DFT results

Compound & Space group & Case & Theory & Remark & Result & observed \\
\hline
BaNiGe2 & Cmcm & - & MACE-MPA-0 (machine-learned potential) & - & bulk modulus 57 GPa & - \\
Hf2Mn3Ru & R-3m, rhombohedral & - & PET-OMat-S (machine-learned potential) & - & enthalpy of formation -0.35 eV/atom & - \\
NiAgPd2Al2 & P3m1, trigonal & - & MACE-MPA-0 (machine-learned potential) & - & bulk modulus 135 GPa & - \\
PbSnS2 & Amm2, orthorhombic & - & r2SCAN+rVV10 & - & hole conductivity effective mass (directional harmonic mean) 0.213 m₀ & - \\
LiF2H & R-3m, rhombohedral & - & PBEsol & without LO-TO splitting & highest optical phonon frequency at Γ 1774 cm^-1 & - \\
CaFeNiSi2 & I-4m2, tetragonal & biaxially strained by -3% in the (001) plane, cell otherwise fixed & HSE06 & - & computed band-gap energy 0.00 eV & - \\
La3AsOS2 & C2/m, monoclinic & - & HSE06 & - & computed band-gap energy 0.90 eV & - \\
o-MAX TiMo2AlC2 & - & - & HISS & - & density of states within about 0.4 eV of the Fermi energy 0.342 states/eV per atom & - \\
SrLiAs & P63/mmc, hexagonal & - & r2SCAN0 & - & computed band-gap energy 2.82 eV & - \\
V7Co & Pm-3, cubic & at the lattice parameters of Ta7Co & r2SCAN & - & mean nearest-neighbour (NN) spacing 2.661 angstrom; average V-site bond length (first coordination sphere) 2.993 angstrom & - \\
YScIn2N4 & I-4m2, tetragonal & - & HSE06 & - & crystal density 6.817 g/cm³; mean nearest-neighbour (NN) spacing 2.272 angstrom; cell length a 4.711 angstrom; unit cell dimension c 9.208 angstrom; average distance from the In site to its 2 nearest neighbors 2.308 angstrom & - \\
B11 TiAu & P4/nmm, tetragonal & under biaxial strain of -2% in the (001) plane & BEEF-vdW & - & V/N 17.2 Å³ per atom & unstrained TiAu (Pm-3m): volume = 17.23 Å³/atom (diffraction) \\
C2H5PO2 & P1, triclinic & under 4 GPa & HSE06+D3(BJ) & - & computed minimum direct band gap 6.316 eV & - \\
ordered Mg0.25Cd0.5Hg0.25Te & P3m1, trigonal & 10% unlike-species pairs, P3m1 ordering & SevenNet-0 (machine-learned potential) & - & V/N 36.1 Å³ per atom & - \\
MnO2 & Pnnm, orthorhombic & - & PBEsol & - & density of states within about 0.2 eV of the Fermi energy 0.241 states/eV per atom; highest spin magnetic moment among all atomic sites 2.423 Bohr magnetons & MnO2 (rutile, P42/mnm): ordered moment = 2.34 μB (for Mn, neutron scattering) \\
Pd5Co2SiGe3 & P3m1, trigonal & - & r2SCAN & - & density of states within about 0.4 eV of the Fermi energy 0.538 states/eV per atom & - \\
FeNi2Co2Pt4 & Cm, monoclinic & - & BEEF-vdW & - & magnetic moment 1.03 μB/atom & - \\
Fe2Co2Al7 & C2/m, monoclinic & - & LDA+SOC & - & magnetic moment 0.15 μB/atom & - \\
LiScZrCoCu2Al3 & Pm, monoclinic & - & PET-OMat-S (machine-learned potential) & - & G_Hill 34.90 GPa; VRH-averaged elastic modulus E 93.08 GPa; ν (Hill average) 0.334; polycrystalline P-wave velocity 5.425 km s⁻¹; transverse elastic wave velocity in the polycrystal 2.711 km s⁻¹; Debye temperature from elastic constants 359.8 K & - \\
CoCu3Ni3 & Imm2, orthorhombic & - & PET-OMat-S (machine-learned potential) & - & G_Hill 73.20 GPa; VRH-averaged elastic modulus E 192.8 GPa; ν (Hill average) 0.317; polycrystalline P-wave velocity 5.497 km s⁻¹; transverse elastic wave velocity in the polycrystal 2.847 km s⁻¹; Debye temperature from elastic constants 424.3 K & - \\
SnPt2S4Se2 & P3m1, trigonal & under biaxial strain of +0.75% in the (0001) plane & HSE06+D3 & - & cell length a 3.646 angstrom; unit cell dimension c 16.48 angstrom; crystal density 6.958 g/cm³; mean nearest-neighbour (NN) spacing 2.473 angstrom; smallest first-neighbour distance of tin 2.558 angstrom; longest Sn–X distance (X = first-shell neighbor) 2.653 angstrom & - \\
Ba3Ga3Si2SbO14 & P321, trigonal & - & GW (G0W0@r2SCAN) & - & computed minimum direct band gap 6.135 eV; median optical excitation energy 13.31 eV & - \\
SiO2 & Ama2, orthorhombic & - & r2SCAN & - & V/N 15.2 Å³ per atom & SiO2 (P3221): volume = 12.55 Å³/atom (diffraction) \\
Sc3TlC & Pm-3m & - & rSCAN & doubtful: it includes the strain energy of another functional's geometry & enthalpy of formation -0.81 eV/atom & - \\